Computed values

We ran r²SCAN+rVV10 on Pb2Ti3O8(110) surface (space group C2/m) (slab thickness = 10.6 Å) and found that its electron affinity is 3.00 eV. When Au3Ag2In(001) surface (space group P2/m) (slab thickness = 12.8 Å) is calculated with PET-OMAD-S (machine-learned potential) (remark: doubtful), the E_surf is 0.90 J/m2. We ran hybrid DFT (HSE06) on Te-site Se (site 2 of 2) in La4GeTe3 (space group Cmmm) (1 in every 12 substituted) and found that its substitution energy is -0.74 eV. We ran DFT (r2SCAN) on Si-site Pb in B2 ruthenium monosilicide (1 in every 16 substituted) and found that its substitution energy is 4.03 eV. When rocksalt indium(III) arsenide is calculated with MACE-MPA-0 (machine-learned potential), the atomic volume is 23.4 Å^3/atom. In the lab, InAs (F-43m) shows a volume of 27.79 Å³/atom (diffraction). When ordered Pt2AgSe0.5S2.5 (space group Cm) is calculated with TPSS (remark: doubtful: it includes the strain energy of another functional's geometry), the E_mix (ref. Pt2AgSe3 and Pt2AgS3, both P-3m1) is 3.008 meV/atom. When silver astatide(110) surface (space group F-43m) (slab thickness = 11.7 Å) is calculated with DFT-PBEsol (remark: doubtful: the cells may differ in a second way, such as a distortion that only some of them made, so their differences needn't come from the stated change), the electron affinity is 4.67 eV. When Cu2ZnGeS2TeSe (space group P1) is calculated with hybrid DFT (HSE06), the mean Se–neighbor distance (4 nearest neighbors) is 2.457 Å. We ran DFT (r2SCAN) on Co3RuNi2Ga6 (space group I4mm) and found that its calculated E_gap is 0.00 eV. When Zr4CoPt(101) surface (space group P4/mcc) (slab thickness = 8.3 Å) is calculated with hybrid DFT (HSE06), the calculated E_gap is 0.00 eV. When a neutral Zn monovacancy (site 2 of 3) in SrMg2Zn9 (space group C2/m) (supercell size: 36 atoms) is calculated with EV93, the density of electronic states g(E) within roughly 0.4 eV on either side of the Fermi level is 0.299 states/eV per atom. We ran DFT-PBEsol on Heusler TiFe2Al(110) surface (slab thickness = 4.1 Å) (remark: doubtful) and found that its E_surf is 2.52 J/m2.